PBE predicts that InGa3Sb4 [R3m] has an atomic volume of 31.6 Å³/atom.
PBEsol gives SnGe2Te3 [P-3m1] (+1.5% uniaxial strain along [11-20]) an atomic volume of 27.6 Å³/atom.
SevenNet-l3i5 (machine-learned potential) gives Ge3SiO8 [R-3] an atomic volume of 8.6 Å³/atom.
PBE predicts that rhombohedral KNbO3 [R3m] (-2% uniaxial strain along [0001]) has an atomic volume of 13.2 Å³/atom. Measurements on unstrained KNbO3 (P4mm) find a volume of 12.98 Å³/atom (diffraction).
WC gives Sn2WSiO8 [R3m] (at 0.5 GPa) an atomic volume of 27.0 Å³/atom.
PBEsol gives PtNiAl2 [P21] (+1.6% biaxial strain in the (010) plane) an atomic volume of 13.6 Å³/atom.
PET-OMat-S (machine-learned potential) gives Sc2YN3 [I4/mmm] (+1.6% biaxial strain in the (001) plane) an atomic volume of 13.0 Å³/atom.
PBE predicts that LaYLu2O6 [Pm] (+2% uniaxial strain along [100]) has an atomic volume of 14.3 Å³/atom.
PBE predicts that LaY2LuO6 [Cm] (-0.75% biaxial strain in the (100) plane) has an atomic volume of 14.4 Å³/atom.
MACE-MPA-0 (machine-learned potential) gives Bi4P3Cl3 [Cm] an atomic volume of 30.4 Å³/atom.
PBE+D3(BJ) predicts that orthorhombic tridymite (SiO2) [C2221] (+0.75% uniaxial strain along [100]) has an atomic volume of 14.8 Å³/atom. As measured, unstrained SiO2 (C2221) has a volume of 15.08 Å³/atom (diffraction).
PBEsol predicts that ZrTaC2 [Fd-3m] has an atomic volume of 11.7 Å³/atom.
LDA gives TaW2MoS8 [Pmm2] (-2% uniaxial strain along [100]) an atomic volume of 16.8 Å³/atom.
rSCAN gives monoclinic wolframite ScNbO4 (-2% biaxial strain in the (001) plane) an atomic volume of 11.5 Å³/atom.
PET-OMat-S (machine-learned potential) gives SnSi2C3 [Cm] an atomic volume of 12.4 Å³/atom.
PBE+D3(BJ) gives CoNiO4 [R-3m] (-3% uniaxial strain along [11-20]) an atomic volume of 10.0 Å³/atom.
PBE+D3(BJ) gives Al3PAs2 [I-4m2] an atomic volume of 22.0 Å³/atom.
PET-OMAD-S (machine-learned potential) gives YNb [P-6m2] an atomic volume of 22.6 Å³/atom.
PBEsol gives Pb2HgSeTe2 [P3m1] an atomic volume of 39.3 Å³/atom.
PBE+D3(BJ) predicts that Mo2V2S7Se [Pm] (-1% uniaxial strain along [001]) has an atomic volume of 17.0 Å³/atom.
LDA gives KMgSb [P4/nmm] an atomic volume of 29.6 Å³/atom. As measured, it has a volume of 31.65 Å³/atom (diffraction).
PBEsol gives Al2Sn2O7 [C2/m] (remark: doubtful: it relaxed to a cell whose proportions differ from the given one's by over 8%) an atomic volume of 12.6 Å³/atom.
r²SCAN gives TaNbC2 [P-6m2] (at 10 GPa) an atomic volume of 12.8 Å³/atom.
PBEsol gives InScO3 [Pm-3m] an atomic volume of 12.8 Å³/atom.
MACE-MPA-0 (machine-learned potential) predicts that AgCu2Sb [P3m1] (+0.75% uniaxial strain along [11-20]) has an atomic volume of 17.8 Å³/atom.
CHGNet 0.3.0 (machine-learned potential) predicts that anatase-type ZrO2 [I41/amd] has an atomic volume of 14.9 Å³/atom. Experimentally, ZrO2 (P21/c) has a volume of 11.70 Å³/atom (diffraction).
SevenNet-l3i5 (machine-learned potential) gives Ba2FeTaO6 [P4/mmm] an atomic volume of 13.9 Å³/atom.
LDA predicts that spinel ZnGa2O4 has an atomic volume of 10.2 Å³/atom.
PBE+U predicts that RbMnW2O8 [C2/c] has an atomic volume of 19.3 Å³/atom.
PBEsol predicts that MnCoPd3Ni3 [P-4m2] has an atomic volume of 12.4 Å³/atom.
PET-OMat-S (machine-learned potential) gives GeTiO4 [P63] an atomic volume of 22.1 Å³/atom.
MACE-MPA-0 (machine-learned potential) gives ZnHgTe2 [P4/mmm] an atomic volume of 27.2 Å³/atom.